Simulation summary

When an isolated sheet of Bi₂Te₂Se (space group R3̄m) (2 layers) is calculated with PBE+D3(BJ), the hole mass (harmonic mean over directions) is 0.255 m_e.

When the (100) surface of LaPd2Ge2 (space group I4/mmm) (4.3 Å film) is calculated with PET-OMat-S (machine-learned potential), the surface energy is 1.0 J/m2.

When the (1 1 0) face of orthorhombic tridymite (SiO₂) (space group C222₁) (13.0 Å film) is calculated with GGA-PBE, the calculated band gap is 1.7 eV. Experiment gives bulk SiO2 (α-quartz, P3121) a band gap of 8.9 eV.

When ZrSnSi₂O₈ (space group Immm) is calculated with GGA-PBE, the volume is 10 Å³/atom.

We ran PBEsol+D3 on Mg₃P₂ (112̄0) (space group P3̄m1) (8.3 Å film) and found that its calculated smallest direct gap is 0.967 eV. When bulk Mg3P2 (Ia-3) is measured, the band gap is 1.6 eV (approximate value).

We ran GGA-PBE on Hᵢ× in VGe₃ (space group Pm3̄n) (32-atom cell) and found that its density of states within about 0.4 eV of the Fermi level is 0.593 states/eV per atom, its spin polarisation near the Fermi level is -17.46 %, its net spin moment of the cell is 11.91 μB and its largest spin moment on one atom is 1.586 μB.

We ran RPBE on I_S in a sheet of HfSSe (8.33% I) (remark: doubtful) and found that its work function is 4.7 eV.

When a neutral N vacancy (site 1 of 6) in InGa5N6 (space group P3m1) (36-atom cell) is calculated with GGA-PBEsol, the calculated widest gap near the Fermi level is 1.060 eV and the calculated gap between filled and empty levels is 0.000 eV.

We ran DFT-LDA on CsCl-type RhAl (remark: doubtful: it includes the strain energy of another functional's geometry) and found that its formation energy is -1.1 eV/atom. In experiments on it, the formation enthalpy is -212.7 kJ/mol, or -1.102 eV/atom (powder, direct synthesis calorimetry).

We ran GGA-PBE on the (110) surface of MgCdO2 (space group P4/mmm) (6.9 Å film) and found that its ionization potential is 4.3 eV.

We ran DFT-LDA on VN (space group F4̄3m) and found that its lattice constant a is 4.356 Å, its density is 5.220 g/cm³, its mean distance to the nearest neighbour is 1.886 Å and its shortest distance between two atoms is 1.886 Å. In the lab, VN (cubic, Fm-3m) shows a density of 6.11 g/cm³.

We ran RPBE on TiNiGeSi (1 0 0) (space group Pmn2₁) (5.8 Å film) and found that its work function is 4.3 eV.

We ran GGA-PBE on a (110) film of MoCoSi (about 8 Å thick (on the ordered crystal's own axes), with Pt for the outermost Co) and found that its density of states within about 0.2 eV of the Fermi level is 0.539 states/eV per atom, its spin polarisation near the Fermi level is 52.93 % and its largest spin moment on one atom is 0.670 μB.

When the (11-20) surface of InGaNAs (space group R3m) (5.6 Å film) is calculated with GGA-PBE, the ionization potential is 4.9 eV.

When ordered Ga₀.₈Al₀.₂Sb₀.₆As₀.₄ (space group Imm2) is calculated with r²SCAN, the volume is 26 Å³/atom.

When V_C× (site 4 of 5) in ordered Sn₀.₂Si₀.₈C (space group P3m1) (30-atom cell, from the pure elements) is calculated with GGA-PBE, the formation energy is 4.3 eV.